First-principles data

When As incorporated on the S sublattice in tetragonal PtS [#131] (1-in-16 doping, with -0.75% equibiaxial strain parallel to (001)) is calculated with RPBE, the theoretical maximum gap around the Fermi energy is 0.533 eV and the theoretical energy gap between occupied and unoccupied states is 0.000 eV. Experimentally, undoped PtS (P42/mmc) has a band gap of 0.64 eV (thermal gap).
When HfS3 [P21/m] (under +1.5% of biaxial strain in the (001) plane) is calculated with r²SCAN, the theoretical maximum gap around the Fermi energy is 1.533 eV and the theoretical energy gap between occupied and unoccupied states is 1.533 eV. In the lab, unstrained HfS3 (ZrSe3 type, P21/m) shows an optical gap of 2.8 eV (optical absorption).
We ran TPSS on neutral Ga on the In site (site 1 of 3) in monoclinic ordered In0.5Ga0.5P [#6] (supercell of 24 atoms) and found that its theoretical maximum gap around the Fermi energy is 0.963 eV and its theoretical energy gap between occupied and unoccupied states is 0.963 eV. Experiment gives undoped In0.5Ga0.5P (alloy, F-43m) a band gap of 1.98 eV.
We ran MS2 on Al substituting for Si in zinc-blende SiGe [F-43m] (1 in 16) and found that its theoretical maximum gap around the Fermi energy is 0.886 eV and its theoretical energy gap between occupied and unoccupied states is 0.000 eV. In the lab, Si0.5Ge0.5 (alloy, amorphous) shows an optical gap of 1.45 eV (film, hydrogenated a-Si,Ge:H, about 50 at.% Ge, glow discharge, Tauc plot).
When a neutral vacant S site (site 1 of 2) in hexagonal HfS2 [#186] (supercell of 24 atoms) is calculated with HSE (remark: doubtful: the step to a band edge, which was taken from another method's bands, may not hold here), the theoretical maximum gap around the Fermi energy is 1.589 eV and the theoretical energy gap between occupied and unoccupied states is 0.130 eV. Experimentally, undoped HfS2 (P-3m1) has a band gap of 2.02 eV (300 K, transmittance and thermoreflectance).
When O substituting for N (site 3 of 3) in GaAl5N6 [P31m] (16.7% O) is calculated with HSE03 (remark: doubtful: the moment doesn't fit the electron count, so bands are partly filled on this k-mesh), the theoretical maximum gap around the Fermi energy is 3.700 eV, the theoretical energy gap between occupied and unoccupied states is 0.000 eV, the M_tot per cell is 0.848 Bohr magnetons and the maximum site-projected spin moment is 0.038 Bohr magnetons.
We ran GGA-PBE on monoclinic GaAlO3 [#8] and found that its theoretical maximum gap around the Fermi energy is 2.996 eV and its theoretical energy gap between occupied and unoccupied states is 2.996 eV. In the lab, GaAlO3 (alloy, R-3c) shows a band gap of 6.45 eV (film, XPS energy-loss onset).
We ran r²SCAN on orthorhombic AlAs [#36] ((10-10) biaxial strain, ε∥ = -1%) and found that its theoretical maximum gap around the Fermi energy is 1.989 eV and its theoretical energy gap between occupied and unoccupied states is 1.989 eV. In experiments on unstrained AlAs (cubic, F-43m), the band gap is 2.16 eV (indirect).
When trigonal ordered Mo0.5W0.5Se2 [#164] is calculated with HSE, the theoretical maximum gap around the Fermi energy is 1.234 eV and the theoretical energy gap between occupied and unoccupied states is 1.234 eV. Experiment gives Mo0.5W0.5Se2 (monolayer, P63/mmc) an optical gap of 1.65 eV (monolayer, 12 K, photoluminescence).
When trigonal HfSSe [#156] is calculated with PBE+D3(BJ), the theoretical maximum gap around the Fermi energy is 0.547 eV and the theoretical energy gap between occupied and unoccupied states is 0.547 eV.
We ran HSE on a neutral vacant O site (site 1 of 2) in rhombohedral YLuO3 [#155] (supercell of 30 atoms) and found that its theoretical maximum gap around the Fermi energy is 3.427 eV and its theoretical energy gap between occupied and unoccupied states is 2.081 eV.
When trigonal ordered GaAs0.5Sb0.5 [#156] is calculated with PBE0, the theoretical maximum gap around the Fermi energy is 0.922 eV and the theoretical energy gap between occupied and unoccupied states is 0.922 eV. Measurements on GaAs0.5Sb0.5 (alloy, F-43m) find a band gap of 0.81 eV.
We ran HSE on rhombohedral La3FeO6 [#146] and found that its theoretical maximum gap around the Fermi energy is 3.805 eV, its theoretical energy gap between occupied and unoccupied states is 3.805 eV and its maximum site-projected spin moment is 4.044 Bohr magnetons.
When Cd2ZnTe3 [I-4m2] is calculated with HSE06@PBE, the theoretical maximum gap around the Fermi energy is 1.670 eV and the theoretical energy gap between occupied and unoccupied states is 1.670 eV.
When hexagonal ordered AlSe0.5S0.5 [#187] is calculated with PBE+D3(BJ), the theoretical maximum gap around the Fermi energy is 1.202 eV and the theoretical energy gap between occupied and unoccupied states is 1.202 eV.
We ran rSCAN on Ga incorporated on the Ge sublattice (site 1 of 2) in tetragonal HfZrGe2O8 [#82] (substituted fraction x = 1/4) and found that its theoretical maximum gap around the Fermi energy is 4.464 eV and its theoretical energy gap between occupied and unoccupied states is 0.000 eV.
We ran GGA-PBEsol on Si incorporated on the Al sublattice in cubic ordered AlSb0.75As0.25 [#215] (substituted fraction x = 1/16) and found that its theoretical maximum gap around the Fermi energy is 0.485 eV and its theoretical energy gap between occupied and unoccupied states is 0.000 eV.
When a neutral vacant O site (next to 1 La, 2 Lu and 1 Y) in monoclinic La2LuYO6 [#6] (supercell of 30 atoms) is calculated with HSE, the theoretical maximum gap around the Fermi energy is 3.931 eV and the theoretical energy gap between occupied and unoccupied states is 1.295 eV.
When rhombohedral ordered Sn0.2Si0.8C [#160] is calculated with AM05, the theoretical maximum gap around the Fermi energy is 0.683 eV and the theoretical energy gap between occupied and unoccupied states is 0.683 eV.
When rhombohedral InGa2Al2N5 [#160] is calculated with B3LYP, the theoretical maximum gap around the Fermi energy is 2.639 eV and the theoretical energy gap between occupied and unoccupied states is 2.639 eV.
When Sb incorporated on the Pb sublattice (site 3 of 3) in trigonal Pb6SeTe5 [#164] (substituted fraction x = 1/18) is calculated with r²SCAN (remark: doubtful: the moment doesn't fit the electron count, so bands are partly filled on this k-mesh), the theoretical maximum gap around the Fermi energy is 0.741 eV and the theoretical energy gap between occupied and unoccupied states is 0.000 eV.
When Bi incorporated on the Sn sublattice in hexagonal ordered Sn0.5Si0.5C [#186] (dopant: Bi, 12.5%) is calculated with revPBE (remark: doubtful: the moment doesn't fit the electron count, so bands are partly filled on this k-mesh), the theoretical maximum gap around the Fermi energy is 0.645 eV and the theoretical energy gap between occupied and unoccupied states is 0.000 eV.
We ran HSE on a neutral W self-interstitial in trigonal ordered WS1.25Se0.75 [#156] (supercell of 36 atoms) (remark: doubtful: the step to a band edge, which was taken from another method's bands, may not hold here) and found that its theoretical maximum gap around the Fermi energy is 0.324 eV and its theoretical energy gap between occupied and unoccupied states is 0.024 eV.
We ran vdW-DF-cx on Hf incorporated on the Zr sublattice in tetragonal Pb2ZrTiO6 [#99] (substituted fraction x = 1/4) and found that its theoretical maximum gap around the Fermi energy is 2.477 eV and its theoretical energy gap between occupied and unoccupied states is 2.477 eV.